Formula & Symmetry & System & Theory & Remark & Result & measured \\
\hline
YAl2N3 & No. 36 & using the InAl2N3 cell parameters & LDA & - & calculated band gap 2.4 eV & - \\
ScGa2AlN4 & No. 25 & - & N12 & - & volume 12 Å³/atom & - \\
As2TeSeCl2 & No. 2 & - & r²SCAN+D3(BJ) & - & electron effective mass 0.55 m_e & - \\
InAl2GaAsBi3 & No. 6 & using the InAl2GaAsSb3 cell parameters & r2SCAN & - & mean distance to the nearest neighbour 2.580 Å; mean distance from the Bi site to its 4 nearest neighbours 2.706 Å & - \\
columbite-type SnO2 & - & (001)-plane biaxial strain: +2.4%, cell clamped out of plane & CHGNet 0.3.0 (machine-learned potential) & - & energy relative to the unstrained cell 11.55 meV/atom; mean in-plane stress, positive in tension 5.957 GPa & - \\
Mg2AlGaAs2O2 & No. 7 & - & r2SCAN & - & mean distance from Ga to its nearest neighbour 1.979 Å; mean distance from Al to its nearest neighbour 1.822 Å & - \\
Ta2O5 & No. 65 & +2.4% biaxial strain parallel to (010) & r²SCAN+D3(BJ)-ATM & - & volume 14 Å³/atom & unstrained Ta2O5 (Pmmm): volume 12.73 Å³/atom (diffraction) \\
AlSiTe3 & C2/m & - & LDA & doubtful: it includes the strain energy of another functional's geometry & formation energy -0.2 eV/atom & - \\